DFT results

At the PBEsol+D3 level, Na2Si2O5 (Ccc2) (+1% biaxial strain in the (001) plane) shows a calculated VBM–CBM gap of 4.46 eV.
According to MS2, a two-dimensional (2D) nanosheet of CrSBr (-2.4% uniaxial strain in its plane, at right angles to a shortest lattice vector) has a calculated VBM–CBM gap of 1.63 eV.
At the GGA-PBEsol level, Mg5Co9As7 (No. 174) (on the lattice of Mg5Co9P7) shows a calculated VBM–CBM gap of 0.00 eV.
At the GGA-PBE level, ordered HgS0.5Te0.5 (No. 156) (+1% uniaxial strain along [0001]) shows a calculated VBM–CBM gap of 0.00 eV.
According to GW (G0W0 from PBE), B1 RbBr (+3% biaxial strain in the (110) plane, other dimensions held) has a calculated VBM–CBM gap of 6.49 eV. Measurements on unstrained RbBr (Fm-3m) find a band gap of 7.5 eV (at an uncertain temperature).
At the HSE level, In2GaAs2Sb (No. 156) shows a calculated VBM–CBM gap of 0.00 eV.
At the GGA-PBE level, Mg2Zn2S3Se (No. 156) (+1.6% biaxial strain in the (0001) plane, other dimensions held) shows a calculated VBM–CBM gap of 1.87 eV.
At the HSE06@PBE level, CsMgF3 (No. 221) (+1.6% biaxial strain in the (001) plane) shows a calculated VBM–CBM gap of 8.97 eV.